{"compound": "C54 TiGe₂", "space_group": "Fddd, #70", "system": "(010)-plane biaxial strain: +0.5%", "method": "r²SCAN", "volume [Å³ per atom]": 16.0, "experiment": "unstrained TiGe2 (Fddd): volume = 15.97 Å³/atom (diffraction)"}
{"compound": "Sn₄Pb₂STe₅", "space_group": "P3m1, #156", "system": "[112̄0] axis strained uniaxially by -3%", "method": "PBEsol", "volume [Å³ per atom]": 30.2}
{"compound": "HfPt₆Ag", "space_group": "Amm2, #38", "method": "MACE-MPA-0 (machine-learned potential)", "volume [Å³ per atom]": 16.2}
{"compound": "C₅H₄N₂Se₂", "space_group": "P2₁/m, #11", "system": "under 1 GPa", "method": "rVV10", "volume [Å³ per atom]": 11.5}